Calculated properties

With WC, we obtain for SnGeSi₃ in No. 44 (remark: doubtful: it includes the strain energy of another functional's geometry) an E_form of 0.09 eV per atom.
Calculations on Ca₂MgHgAs₄ in No. 119 with PBEsol yield an E_form of -0.66 eV per atom.
With LAK, we obtain for Mg₂Cd₃S₄Te in No. 160 (remark: doubtful: it includes the strain energy of another functional's geometry) an E_form of -1.06 eV per atom.
With vdW-DF3-opt1, we obtain for InSbSe₂ in No. 166 an E_form of -0.32 eV per atom.
In experiments on NbNi3 (Pmmn), the formation enthalpy is -130 kJ/mol (give or take 0.049, by calorimetry). With r2SCAN, we obtain for D022 NbNi₃ an E_form of -0.28 eV per atom.
Calculations on PbMgZnSe₃ in No. 156 with r2SCAN yield an E_form of -0.87 eV per atom.
With rVV10, we obtain for C10H4F2O2Se in Pnma an E_form of -0.30 eV per atom.
With PET-OMat-S (machine-learned potential), we obtain for Ba₄Sr₃MgGe₄ in No. 6 an E_form of -0.50 eV per atom.